With r²SCAN+U, we obtain for Ta₂Ti₂Cu₃O₁₂ (Pn3̄, #201) a formation enthalpy of -2.5 eV/atom.
Calculations on the (0001) facet of Zr₁₂Cu₅N₁₈ (P6̄2m, #189) with DFT-r2SCAN yield a surface formation energy of 0.8 J m-2.
With r²SCAN+rVV10, we obtain for Cd₃MgTeS₃ (P3m1, #156) an average volume per atom of 27 Å³/atom.
Calculations on Al₆IrNi₆Si₂ (R3̄m, #166) with DFT-r2SCAN yield a net spin moment of 0.0 Bohr magnetons per atom.
Calculations on IrF3 (R-3c) with r²SCAN+rVV10 yield a net spin moment of 0.0 Bohr magnetons per atom.
Calculations on KMg₂RhSb₃O₁₂H (P1̄, #2) with DFT-r2SCAN yield a formation enthalpy of -1.8 eV/atom.
Calculations on Ga₅Cu₃Sb₂S₆ (I4̄3m, #217) with DFT-r2SCAN yield a ρ of 4.81 g/cc, a ΔE vs. competing phases of 61 meV atom⁻¹ and an E_coh of 3.56 eV/atom.
Calculations on Zn₂Ni (P3̄, #147) with DFT-r2SCAN yield an average volume per atom of 12 Å³/atom.
Calculations on Al₁₆Fe₇Ti₆ (Fm3̄m, #225) with DFT-r2SCAN yield a ρ of 4.42 g/cc, a ΔE vs. competing phases of 51 meV atom⁻¹, an E_coh of 4.41 eV/atom and a D(E_F) of 0.46 per eV per atom.
With DFT-HSE06, we obtain for CuSrN (Pnma, #62) a calculated minimum direct band gap of 1.15 eV.
Calculations on CdAs2O6 (P-31m) with r²SCAN+rVV10 yield a ρ of 6.03 g/cc, a ΔE vs. competing phases of -80 meV atom⁻¹ and an E_coh of 4.20 eV/atom.
With r²SCAN+rVV10, we obtain for AlPtBa (R3̄m, #166) a ρ of 6.63 g/cc, a ΔE vs. competing phases of 163 meV atom⁻¹, an E_coh of 4.75 eV/atom and a D(E_F) of 0.52 per eV per atom.
With DFT-HSE06, we obtain for AlLaSr₂O₅ (Pbcm, #57) a formation enthalpy of -3.1 eV/atom.
When Ta3LaO9 (Pnma) is measured, the volume is 12.11 Å³/atom (diffraction). With DFT-r2SCAN, we obtain for Ta₃LaO₉ (Pnma, #62) an average volume per atom of 12 Å³/atom.
Calculations on Al₂DySmO₆ (Pmn2₁, #31) with DFT-r2SCAN yield a ρ of 7.46 g/cc and a ΔE vs. competing phases of 5 meV atom⁻¹.
Calculations on Rb2Zn2O3 (P21/c) with DFT-HSE06 yield a calculated E_gap of 3.0 eV.
Calculations on AlGa₇Ca₄O₁₆ (P2₁, #4) with DFT-r2SCAN yield a ρ of 4.28 g/cc, a ΔE vs. competing phases of -1 meV atom⁻¹ and an E_coh of 5.33 eV/atom.
With DFT-r2SCAN, we obtain for the (112̄4) facet of Cu₁₁RhCa₁₂As₁₂ (P6̄2m, #189) a r2SCAN-calculated energy of nondissociative adsorption of CH₄ of -0.20 eV.
Calculations on the (010) facet of rubidium tetraiodozincate (Rb₂ZnI₄) (P2₁/m, #11) with DFT-r2SCAN yield a surface formation energy of 0.1 J m-2.
Calculations on the (001) facet of cupric chromate (CuCrO₄) (P1̄, #2) with r²SCAN+U+rVV10 yield a valence band maximum below the vacuum level of 8.2 eV.
Calculations on AuBiO₂ (Immm, #71) with r²SCANh yield a formation enthalpy of -0.7 eV/atom.
With DFT-r2SCAN, we obtain for a neutral zinc-site vacancy in Zn₂PtNb₄ (Cmmm, #65) (Zn-rich chemical potentials) a defect formation enthalpy ΔH_f of 2.4 eV.
Calculations on Tl₂RbI₃ (P3̄m1, #164) with DFT-r2SCAN yield a shear modulus of 8 GPa and a Young's modulus of elasticity of 20 GPa.
As measured, AlN (P63mc) has a formation enthalpy of -318 kJ/mol (hexagonal, 298 K). With HSEsol, we obtain for aluminium nitride (AlN) a formation enthalpy of -1.6 eV/atom.
Calculations on Ca4SiS2 (Cmcm) with DFT-r2SCAN yield a net spin moment of 0.0 Bohr magnetons per atom.
With r²SCAN+U, we obtain for V₇CaO₈ (C2/m, #12) a bulk modulus K of 175 GPa.
Calculations on spinel zinc indate (Fd3̄m, #227) with DFT-r2SCAN yield a formation enthalpy of -1.8 eV/atom.
Calculations on CsTa3WSi8N16 (P-6m2) with DFT-r2SCAN yield a formation enthalpy of -1.2 eV/atom.
With DFT-r2SCAN, we obtain for the (001) facet of AlMnZr (Cmcm, #63) a surface formation energy of 1.8 J m-2.
With DFT-r2SCAN, we obtain for Bi₂AuZr₃Y₃ (P6̄2m, #189) a calculated E_gap of 0.0 eV.
Calculations on In₁₃Cd₂Ag₃Ni₆ (P3m1, #156) with DFT-r2SCAN yield a net spin moment of 0.0 Bohr magnetons per atom.
With DFT-r2SCAN, we obtain for the (110) facet of Re₃B₄ (Cmcm, #63) a surface formation energy of 3.8 J m-2.